Calculated properties

Formula & Space group & Case & Method & Cell volume per atom [A^3/atom] & measured \\
\hline
Ni10Bi11 & C2/m & - & r²SCAN+rVV10 & 22.8 & - \\
CaBr2F8 & P4/mcc & - & DFT-r2SCAN & 17.3 & - \\
Zn2MgN2 & P-3m1 & - & r²SCANh & 10.8 & - \\
AgBaSb & P63/mmc & - & DFT-r2SCAN & 31.8 & volume 30.99 Å³/atom (diffraction) \\
Cs34Sr7S24 & P1 & - & DFT-r2SCAN & 41.9 & - \\
Nb2NaKO6 & Pm & - & DFT-r2SCAN & 12.7 & - \\
IrSi2 & Fm-3m & - & DFT-r2SCAN & 15.2 & - \\
PtTeCl & P-1 & no spin & r²SCAN+D4 & 25.3 & - \\